DFT results

ScNbSe6, freestanding sheet; MACE-MPA-0 (machine-learned potential) (remark: doubtful); energy of formation -0.84 eV per atom
rhombohedral YAlO3 (R-3c, no. 167), P = 4 GPa; HSE06; computed band gap 6.81 eV
tetragonal La2PbHfO6 (P4/mmm, no. 123); MACE-MPA-0 (machine-learned potential); energy of formation -2.55 eV per atom
tetragonal Ba2ScNbO6 (P4/mmm, no. 123); SCAN; computed smallest direct gap 0.932 eV
KIn2CP (P4mm); WC (remark: doubtful); density of states within about 0.2 eV of the Fermi level 0.180 states/eV per atom
rock salt ZrN; vdW-DF; density of states within about 0.2 eV of the Fermi level 0.327 states/eV per atom; mean Fermi velocity 10.34 10⁵ m/s
willemite-II Si3N4 (I-43d, no. 220), under biaxial strain of +1% in the (111) plane, other dimensions fixed; PBE; mean distance to the nearest neighbour 1.765 Å; shortest distance from N to its first shell of neighbours 1.764 Å; longest distance from N to its first shell of neighbours 1.771 Å
rhombohedral BaTiO3, +0.8% equibiaxial strain in (0001); LDA; energy relative to the unstrained cell 1.818 meV/atom; mean in-plane stress, positive in tension 2.950 GPa
tetragonal La2BiAlO6 (P4/mmm, no. 123); PBEsol (remark: doubtful); density of states within about 0.2 eV of the Fermi level 0.315 states/eV per atom
trirutile CoTa2O6; PBEsol; volume 11.3 Å³ per atom [experiment: volume = 11.43 Å³/atom (diffraction)]
rhombohedral MnBi2Te4 (R-3m, no. 166), +1.5% axial strain in the [11-20] direction; PBE+D3(BJ) (remark: not the ground state); largest spin moment on one atom 4.253 μB; energy relative to the unstrained cell 1.042 meV/atom; uniaxial stress, positive in tension 0.726 GPa [experiment: unstrained MnBi2Te4 (R-3m): ordered moment = 4.04 μB (for Mn, 10 K, neutron powder diffraction)]
hexagonal CaLi9Co2 (P6/mmm, no. 191); PBEsol; net moment 0.24 μB per atom
orthorhombic Zr3TaSi8 (C222, no. 21); PET-OMat-S (machine-learned potential); lowest optical phonon at the zone centre (negative if imaginary) 126.0 cm⁻¹
hexagonal CaHgSb (P-62m, no. 189); PBEsol; energy of formation -0.61 eV per atom
trigonal ordered HfS1.75Se0.25 (P3m1, no. 156); r2SCAN+rVV10; energy of formation -1.84 eV per atom
ordered W0.5Mo0.5O3, freestanding sheet, in-plane εxx = εyy = +2.4%; PET-OMat-S (machine-learned potential); energy relative to the unstrained cell 14.47 meV/atom; mean in-plane stress, positive in tension 4.963 N/m
monoclinic Cs6ZnSnTe6 (Cm, no. 8); PBEsol; energy of formation -0.85 eV per atom
tetragonal SrPbHf2O6 (I4mm, no. 107); MACE-MPA-0 (machine-learned potential) (remark: without LO-TO splitting); top optical phonon 788 cm⁻¹
trigonal InGa3Te2Se2 (P3m1, no. 156), under biaxial strain of +2% in the (0001) plane, other dimensions fixed; PBE+D3(BJ); mean distance to the nearest neighbour 2.598 Å; shortest distance from Ga to its first shell of neighbours 2.459 Å; longest distance from Ga to its first shell of neighbours 2.685 Å
hexagonal LaRu3Si2 (P6/mmm, no. 191); PBEsol; lattice constant a 5.625 Å; lattice constant c 3.573 Å; density 8.449 g/cm³; mean distance to the nearest neighbour 2.553 Å; shortest distance from Ru to its first shell of neighbours 2.414 Å; longest distance from Ru to its first shell of neighbours 2.414 Å [experiment: a = 5.676, c = 3.558 Å (powder XRD at room temperature)]
tetragonal Rb2AgBiCl6 (P4/mmm, no. 123), P = 8 GPa; PET-MAD-S 1.6 (machine-learned potential); volume 26.3 Å³ per atom
4H-Cu; LDA; density of states within about 0.2 eV of the Fermi level 0.297 states/eV per atom; mean Fermi velocity 10.06 10⁵ m/s
tetragonal Ba2ZrSnO6 (P4/mmm, no. 123); PBEsol; volume 14.3 Å³ per atom
trigonal ordered AlSe0.25S0.75 (P-3m1, no. 164), ordered, space group P-3m1, 0% unlike pairs; PET-OMat-S+D3(BJ) (machine-learned potential); energy of formation -0.84 eV per atom
monoclinic TaCrP8 (C2, no. 5); PET-OMat-S (machine-learned potential); volume 16.1 Å³ per atom
hexagonal Fe7Al2Ga2 (P-6m2, no. 187); PBEsol; net moment 1.34 μB per atom
monoclinic HfVO4 (Cm, no. 8); mBJ; largest spin moment on one atom 0.908 μB
rhombohedral ZnSnO3 (R32, no. 155), +2.4% equibiaxial strain in (0001); HSE06@PBE; computed band gap 2.53 eV [experiment: ZnSnO3 (phase not stated): band gap = 3.5 eV (1e+20 carriers per cm³)]
1T-PtS2 (P-3m1, no. 164), -2.4% equibiaxial strain in (0001); rev-vdW-DF2 (remark: without LO-TO splitting); top optical phonon 336 cm⁻¹ [experiment: PtS2 (P-3m1): highest zone-centre phonon = 343 cm⁻¹ (film, Raman)]
tetragonal Ba2TiSnO6 (P4/mmm, no. 123), +1% equibiaxial strain in (001); PBEsol0; computed band gap 3.96 eV
antiperovskite Ca3PbO (Pm-3m), -1% uniaxial strain along [110]; PBEsol (remark: without LO-TO splitting); top optical phonon 294 cm⁻¹
hexagonal GaNbC2 (P6_3mc, no. 186); MACE-MPA-0+D3(BJ) (machine-learned potential); energy of formation 0.41 eV per atom